At the PBEsol level, zinc-blende MgSe (space group F-43m) shows a lattice constant a of 5.936 Å, a density of 3.280 g/cm³, a mean distance to the nearest neighbour of 2.570 Å and a shortest distance from Mg to another atom of 2.570 Å. In the lab, MgSe (rock salt, Fm-3m) shows a density of 4.21 g/cm³. According to PBEsol, Co3Fe (space group C2/m) (-2.4% biaxial strain in the (001) plane) has a lattice constant a of 7.975 Å, a lattice constant b of 2.408 Å, a lattice constant c of 4.348 Å, a density of 9.356 g/cm³, a mean distance to the nearest neighbour of 2.404 Å and a shortest distance from Co to its first shell of neighbours of 2.403 Å. According to r2SCAN, WVCN (space group R3m) (ε_[0001] = +2%, uniaxial) has a lattice constant a of 3.015 Å, a lattice constant c of 15.12 Å, a density of 10.92 g/cm³, a mean distance to the nearest neighbour of 2.065 Å, a shortest distance from W to its first shell of neighbours of 2.151 Å and a longest distance from W to its first shell of neighbours of 2.168 Å. At the PBEsol level, orthorhombic tridymite (silica) (space group C222_1) (biaxial ε_∥ = -2%, (001) plane) shows a lattice constant a of 4.901 Å, a lattice constant b of 8.698 Å, a lattice constant c of 8.323 Å, a density of 2.250 g/cm³, a mean distance to the nearest neighbour of 1.615 Å and a shortest distance from O to its first shell of neighbours of 1.610 Å. In experiments on SiO2 (C2221), a = 5.034, b = 8.755, c = 8.212 Å (diffraction, on the paper's own axes). In experiments on unstrained SiO2 (α-tridymite, C2221), the density is 2.26 g/cm³. At the PBE+D3(BJ) level, SnVS2Se2 (space group P3m1) shows a lattice constant a of 3.549 Å, a lattice constant c of 11.78 Å, a density of 5.064 g/cm³, a mean distance to the nearest neighbour of 2.519 Å, a shortest distance from S to its first shell of neighbours of 2.395 Å and a longest distance from S to its first shell of neighbours of 2.557 Å. According to PBE, YPbPS (space group P4/mmm) (-1.5% biaxial strain in the (001) plane) has a lattice constant a of 4.046 Å, a lattice constant c of 5.863 Å, a density of 6.213 g/cm³, a mean distance to the nearest neighbour of 2.861 Å, a shortest distance from Y to its first shell of neighbours of 2.861 Å and a longest distance from Y to its first shell of neighbours of 2.932 Å. According to PBE+D3(BJ), 1T-HfS2 (space group P-3m1) has a lattice constant a of 3.605 Å, a lattice constant c of 5.747 Å, a density of 6.229 g/cm³, a mean distance to the nearest neighbour of 2.541 Å and a shortest distance from Hf to another atom of 2.541 Å. Measurements on it find a = 3.63, c = 5.854 Å (1T) and a density of 6.03 g/cm³ (hexagonal, theoretical density). At the PBE level, ZnHgTe2 (space group R3m) (+1% biaxial strain in the (0001) plane) shows a lattice constant a of 4.570 Å, a lattice constant c of 22.09 Å, a density of 6.498 g/cm³, a mean distance to the nearest neighbour of 2.732 Å, a shortest distance from Te to its first shell of neighbours of 2.667 Å and a longest distance from Te to its first shell of neighbours of 2.854 Å. According to PBEsol, Al4P3As (space group Amm2) has a lattice constant a of 3.909 Å, a lattice constant b of 15.63 Å, a lattice constant c of 11.05 Å, a density of 2.712 g/cm³ and a mean distance to the nearest neighbour of 2.382 Å. At the PBE level, mercury cadmium telluride (HgCdTe2) (space group P-4m2) shows a lattice constant a of 4.684 Å, a lattice constant c of 6.618 Å, a density of 6.498 g/cm³ and a mean distance to the nearest neighbour of 2.863 Å. At the PBE+U level, strontium chromium oxide (Sr4Cr2O7) (space group Cmce) shows a lattice constant a of 13.04 Å, a lattice constant b of 5.534 Å and a lattice constant c of 10.67 Å. At the PBEsol level, GeSi4 (space group R3m) (biaxial ε_∥ = -1.5%, (0001) plane) shows a lattice constant a of 3.815 Å, a lattice constant c of 47.71 Å, a density of 3.065 g/cm³, a mean distance to the nearest neighbour of 2.345 Å, a shortest distance from Si to its first shell of neighbours of 2.340 Å and a longest distance from Si to its first shell of neighbours of 2.396 Å. According to PBEsol, magnesium lanthanum germanide (MgLa2Ge2) (space group P4/mbm) (ε_[110] = -3%, uniaxial) has a lattice constant a of 7.406 Å, a lattice constant c of 4.511 Å, a density of 6.007 g/cm³, a mean distance to the nearest neighbour of 2.831 Å, a shortest distance from La to its first shell of neighbours of 3.067 Å and a longest distance from La to its first shell of neighbours of 3.880 Å. In the lab, unstrained MgLa2Ge2 (P4/mbm) shows a = 7.591, c = 4.486 Å (powder X-ray diffraction). According to PBEsol, ilmenite-type calcium stannate (ε_[0001] = +1%, uniaxial) has a lattice constant a of 5.500 Å, a lattice constant c of 15.40 Å, a density of 5.105 g/cm³, a mean distance to the nearest neighbour of 2.109 Å, a shortest distance from O to its first shell of neighbours of 2.065 Å and a longest distance from O to its first shell of neighbours of 2.457 Å. Experiment gives unstrained CaSnO3 (R-3) a = 5.487, c = 15.287 Å (diffraction). Experiment gives unstrained CaSnO3 (perovskite type, Pnma) a density of 5.572 g/cm³ (X-ray cell volume). At the r2SCAN level, GaAlB4N6 (space group Pm) (biaxial ε_∥ = -3%, (001) plane) shows a lattice constant a of 4.639 Å, a lattice constant b of 2.682 Å, a lattice constant c of 6.885 Å, a density of 4.341 g/cm³, a mean distance to the nearest neighbour of 1.584 Å and a shortest distance from N to its first shell of neighbours of 1.502 Å. At the PBE level, gamma-tellurium dioxide (space group P2_12_12_1) shows a lattice constant a of 4.476 Å, a lattice constant b of 5.111 Å, a lattice constant c of 8.820 Å, a density of 5.253 g/cm³, a mean distance to the nearest neighbour of 1.899 Å and a shortest distance from O to its first shell of neighbours of 1.881 Å. Experimentally, it has a = 4.343 Å (single crystal, 296 K, single-crystal X-ray diffraction, on the paper's own axes). Experimentally, TeO2 (paratellurite, P41212) has a density of 5.99 g/cm³ (298 K). At the PBEsol level, BiFeO3 (bismuth ferrite) (space group R3c) (remark: not the ground state) shows a lattice constant a of 5.460 Å, a lattice constant c of 13.37 Å, a density of 9.031 g/cm³, a mean distance to the nearest neighbour of 2.031 Å, a shortest distance from Bi to its first shell of neighbours of 2.375 Å and a longest distance from Bi to its first shell of neighbours of 2.432 Å. Experimentally, BiFeO3 (R3c) has a = 5.571, c = 13.858 Å (rhombohedrally distorted perovskite, single crystal, hexagonal setting, single-crystal diffraction) and a density of 8.37 g/cm³. At the PBEsol level, wurtzite silicon carbide shows a lattice constant a of 3.083 Å, a lattice constant c of 5.060 Å, a density of 3.197 g/cm³ and a mean distance to the nearest neighbour of 1.888 Å. In experiments on it, a = 3.082, c = 5.039 Å (α, hexagonal) and the density is 3.2 g/cm³ (2H wurtzite, single crystal, X-ray density, X-ray diffraction). According to PBE, WZ indium arsenide (under 2 GPa) has a lattice constant a of 4.312 Å, a lattice constant c of 7.089 Å, a density of 5.520 g/cm³, a mean distance to the nearest neighbour of 2.644 Å, a shortest distance from As to its first shell of neighbours of 2.644 Å and a longest distance from As to its first shell of neighbours of 2.653 Å. Experimentally, InAs (sphalerite, F-43m) at ambient pressure has a density of 5.66 g/cm³. Experimentally, InAs (wurtzite, P63mc) at ambient pressure has a = 4.274 Å. According to PBEsol, Li2TaNbO6 (space group R-3) (+2.4% biaxial strain in the (0001) plane) has a lattice constant a of 5.286 Å, a lattice constant c of 13.49 Å, a density of 5.855 g/cm³, a mean distance to the nearest neighbour of 2.002 Å, a shortest distance from Nb to its first shell of neighbours of 1.988 Å and a longest distance from Nb to its first shell of neighbours of 1.988 Å. According to PBEsol, lanthanum yttrium lutetium oxide (LaYLu2O6) (space group R32) has a lattice constant a of 5.833 Å, a lattice constant c of 14.13 Å, a density of 8.062 g/cm³ and a mean distance to the nearest neighbour of 2.175 Å. According to PBEsol, rhodium platinum oxide (RhPtO4) (space group Cmmm) (ε_[010] = +0.75%, uniaxial) has a lattice constant a of 6.338 Å, a lattice constant b of 6.424 Å, a lattice constant c of 3.120 Å, a density of 9.462 g/cm³, a mean distance to the nearest neighbour of 1.965 Å and a shortest distance from Rh to its first shell of neighbours of 1.968 Å. At the PBEsol level, In2MnSnTe4 (space group I-42m) shows a lattice constant a of 8.282 Å, a lattice constant c of 6.795 Å, a density of 6.510 g/cm³ and a mean distance to the nearest neighbour of 2.893 Å. At the PBE level, the Mn-Cd-Ga compound MnCdGa4 (space group I4/mcm) shows a lattice constant a of 6.318 Å and a lattice constant c of 11.10 Å. According to PBE, CaCo2Ga3 (space group Cmcm) has a lattice constant a of 9.724 Å, a lattice constant b of 7.727 Å and a lattice constant c of 5.281 Å. According to rev-vdW-DF2, GeBiSb3Te7 (space group P3m1) (biaxial ε_∥ = +1.5%, (0001) plane) has a lattice constant a of 4.390 Å, a lattice constant c of 23.35 Å, a density of 6.561 g/cm³, a mean distance to the nearest neighbour of 3.060 Å, a shortest distance from Sb to its first shell of neighbours of 3.042 Å and a longest distance from Sb to its first shell of neighbours of 3.211 Å. According to r2SCAN, Pb2SO5 (space group C2/m) (+2% biaxial strain in the (001) plane) has a lattice constant a of 14.06 Å, a lattice constant b of 5.814 Å, a lattice constant c of 7.053 Å, a density of 6.802 g/cm³, a mean distance to the nearest neighbour of 1.792 Å and a shortest distance from S to its first shell of neighbours of 1.480 Å. When Pb2SO5 (C2/m) is measured, a = 13.769, b = 5.698, c = 7.079 Å (X-ray diffraction, on the paper's own axes). When unstrained Pb2SO5 (monoclinic, C2/m) is measured, the density is 7.02 g/cm³ (calculated from X-ray cell). At the r2SCAN level, Mo3TaCN (space group Cm) (biaxial ε_∥ = +0.75%, (001) plane) shows a lattice constant a of 10.13 Å, a lattice constant b of 2.967 Å, a lattice constant c of 5.138 Å, a density of 10.80 g/cm³, a mean distance to the nearest neighbour of 2.116 Å and a shortest distance from C to its first shell of neighbours of 2.114 Å. According to LDA, lead zirconium titanium oxide (Pb3ZrTi2O9) (space group Pmm2) (biaxial ε_∥ = -1.5%, (100) plane) has a lattice constant a of 3.984 Å, a lattice constant b of 11.54 Å, a lattice constant c of 4.126 Å, a density of 8.338 g/cm³, a mean distance to the nearest neighbour of 2.010 Å and a shortest distance from Ti to its first shell of neighbours of 1.776 Å. According to PBE+D3(BJ), magnesium tin oxide (MgSnO2) (space group Imma) (under 8 GPa) has a lattice constant a of 5.420 Å, a lattice constant b of 5.493 Å, a lattice constant c of 7.567 Å, a density of 5.160 g/cm³, a mean distance to the nearest neighbour of 2.034 Å and a shortest distance from Mg to its first shell of neighbours of 1.986 Å. According to PBE, zirconium tungsten nitride (ZrWN2) (space group P-6m2) (ε_[0001] = +2%, uniaxial) has a lattice constant a of 2.958 Å, a lattice constant c of 5.899 Å, a density of 11.26 g/cm³, a mean distance to the nearest neighbour of 2.202 Å, a shortest distance from W to its first shell of neighbours of 2.144 Å and a longest distance from W to its first shell of neighbours of 2.144 Å. According to PBE, Bi2TiWO8 (space group C2) (+1.2% uniaxial strain along [010]) has a lattice constant a of 7.132 Å, a lattice constant b of 11.59 Å, a lattice constant c of 5.050 Å, a density of 8.026 g/cm³, a mean distance to the nearest neighbour of 1.946 Å and a shortest distance from W to its first shell of neighbours of 1.839 Å.